DFT results

1. rhombohedral GeO6SnZn2 (R3): PBE0@PBE calculated energy gap 4.03 eV
2. MoSSe, two-dimensional structure, +3% biaxial strain in its plane: HSE06@PBE calculated lowest direct bandgap 1.632 eV
3. trigonal AuGaSe2 (P3m1): LDA mean atomic volume 24.4 Å3/atom
4. WSeTe, sheet, +0.75% uniaxial strain along a shortest lattice vector: PBEsol (remark: doubtful) ionization energy 5.34 eV
5. Ta3CN2 (Pmm2), -0.8% uniaxial strain along [100]: PET-OMAD-S (machine-learned potential) mean atomic volume 11.4 Å3/atom
6. hexagonal Mo2NbS8Sn (P-6m2): rVV10 calculated density 4.566 g/cm³, average nearest-neighbor distance 2.504 Å, lattice parameter along the a axis 3.366 Å, lattice parameter c 24.46 Å, average of the 6 shortest interatomic distances from the Sn site 2.564 Å
7. ZrSi3O8 (Immm): PBEsol formation energy per atom -2.81 eV per atom
8. orthorhombic AlInMgO4 (Imma): PBE+D3(BJ) (remark: doubtful: it includes the strain energy of another functional's geometry) formation energy per atom -2.35 eV per atom
9. rhombohedral BiFeO3 (R3m): PBEsol (remark: doubtful) mean atomic volume 11.8 Å3/atom; vs experiment: BiFeO3 (R3c): volume 12.40 Å³/atom (10 K, diffraction)
10. hexagonal CoCu (P-6m2), +2% uniaxial strain along [11-20]: WC density of states within about 0.2 eV of the Fermi energy 1.037 states/eV per atom, average Fermi velocity 3.066 10⁵ m/s, DOS spin polarization near EF -65.59 %, largest on-site spin moment 1.579 μ_B
11. trigonal ordered W0.5Mo0.5Te2 (P-3m1), -0.8% biaxial strain in the (0001) plane: rev-vdW-DF2 hole effective mass (harmonic mean over directions) 0.578 m₀, ΔE vs. the undeformed cell 1.633 meV atom⁻¹, avg. in-plane stress (+ = tension) -1.252 GPa
12. orthorhombic CdClSbSn (Pmmn): PET-OMAD-S (machine-learned potential) (remark: without LO-TO splitting) top zone-centre optical mode 145 cm⁻¹
13. orthorhombic NbPS10Ta2 (Pmm2), at 1 GPa: r2SCAN (remark: doubtful: the cell's symmetry or starting geometry may have kept it from a lower structure) density of states within about 0.4 eV of the Fermi energy 0.417 states/eV per atom
14. hcp Mn, at 6 GPa: PBEsol (remark: doubtful) ΔH relative to BCC -119.1 meV atom⁻¹
15. tetragonal HfO6Pb2Ti (P4mm), +1% uniaxial strain along [001]: PBEsol mean transverse strain ε_trans -0.245 %
16. cubic Ba2NbO6Y (Fm-3m), +0.75% biaxial strain in the (001) plane: PBEsol (remark: doubtful) conduction-band effective mass 0.67 m₀
17. In6GaSbAs6 (R3m), at 1 GPa: MACE-MPA-0 (machine-learned potential) mean atomic volume 29.2 Å3/atom
18. monoclinic GeSi11 (Cm): MACE-MPA-0 (machine-learned potential) formation energy per atom 0.00 eV per atom
19. MoW3O8, sheet: HSEsol ionization energy 7.13 eV
20. trigonal GdLuO3 (P3m1): HSE03 largest on-site spin moment 6.841 μ_B
21. GaAlP2 (Cm), +2% biaxial strain in the (010) plane: PBE maximum distance from Ga to its first-shell neighbors 2.433 Å, relative change in the (010) interplanar spacing -1.032 %
22. tetragonal GePdRu (P4/nmm), -1.5% biaxial strain in the (001) plane: AM05 magnetization M 0.00 μB/atom
23. NTi, -0.75% biaxial strain in the (110) plane: GFN1-xTB (tight binding) minimum optical phonon frequency ω_min at the Γ point (imaginary modes negative) 283.6 cm⁻¹
24. monoclinic ordered Zr0.25Ti0.75Si (Pm): PET-OMAD-S (machine-learned potential) (remark: without LO-TO splitting) top zone-centre optical mode 444 cm⁻¹
25. tetragonal As2Cd (I4_122), +2% biaxial strain in the (001) plane: PBEsol mean atomic volume 25.1 Å3/atom
26. monoclinic ISSb (P2_1/m): r2SCAN+D3(BJ) (remark: doubtful: it includes the strain energy of another functional's geometry) ΔE relative to Pnma 30.91 meV atom⁻¹
27. Ge13Sn3 (Cm): PBE calculated density 5.156 g/cm³, average nearest-neighbor distance 2.528 Å, lattice parameter along the a axis 27.53 Å, lattice parameter b 4.200 Å, lattice parameter c 7.272 Å, lattice parameter β (conventional cell) 95.08 °
28. orthorhombic Li12Mn4O11S (Amm2), +2% biaxial strain in the (010) plane: PBEsol (remark: not the ground state) mean atomic volume 10.8 Å3/atom
29. Gd3WB7 (Cmcm): PBE+U largest on-site spin moment 6.940 μ_B
30. orthorhombic Ba2Cu3O7Sm, -1% biaxial strain in the (001) plane: PET-OMat-S (machine-learned potential) mean atomic volume 13.8 Å3/atom; vs experiment: unstrained Ba2Cu3O7Sm (Pmmm): volume 13.57 Å³/atom (diffraction)
31. trigonal Te, +2.25% shear strain between [1-100] and [11-20]: PBEsol+D3(BJ) minimum optical phonon frequency ω_min at the Γ point (imaginary modes negative) 78.32 cm⁻¹
32. trigonal O9STeW (P3m1): PBEsol (remark: doubtful: it includes the strain energy of another functional's geometry) formation energy per atom -0.85 eV per atom